First-principles data

Compound & Space group & System & Functional & Remark & net spin moment [μ_B/atom] & experimental value \\
\hline
Na$_{2}$MoBr$_{6}$ & R$\bar{3}$, rhombohedral & uniaxial strain ε = -4.5% along [11$\bar{2}$0] & r2SCAN+rVV10 & - & 0.22 & - \\
NaFeO$_{3}$ & R$\bar{3}$c, rhombohedral & lattice fixed to that of NaRuO$_{3}$ & DFT (PBEsol) & - & 0.00 & - \\
VFeF$_{6}$ & R$\bar{3}$, rhombohedral & - & DFT (PBEsol) & - & 0.38 & - \\
MnBeGeSiAs$_{4}$ & I$\bar{4}$, tetragonal & - & DFT (PBEsol) & - & 0.60 & - \\
MnFe$_{2}$Ni$_{3}$ & P2/m, monoclinic & - & optB88-vdW & - & 1.42 & - \\
AgCr$_{2}$BiBr$_{8}$ & I422, tetragonal & - & r2SCAN+rVV10 & not the ground state & 0.67 & - \\
Fe$_{3}$GaAl$_{2}$ & P4/mmm, tetragonal & -1.2% (001) biaxial strain & DFT (PBEsol) & - & 0.34 & - \\
Zr$_{3}$MnO & Pm$\bar{3}$m, cubic & uniaxial strain ε = -3% along [110] & r2SCAN+SOC & - & 0.55 & - \\
Ti3AuN & Pm-3m & +2% biaxial strain in the (001) plane & hybrid DFT (HSE06) & - & 0.26 & - \\
Mn8CN & Fm-3m & - & DFT (r2SCAN) & - & 2.81 & - \\
Mn2CoSn & F-43m & -2% biaxial strain in the (111) plane & DFT (PBEsol) & doubtful: a reported test of magnetic order or of stability may not show what is said of it & 0.75 & unstrained Mn2CoSn (F-43m): saturation moment per atom = 0.745 μB (polycrystal, 5 K, SQUID) \\
MnPtS4 & P-1 & - & PBEsol+SOC & - & 0.00 & - \\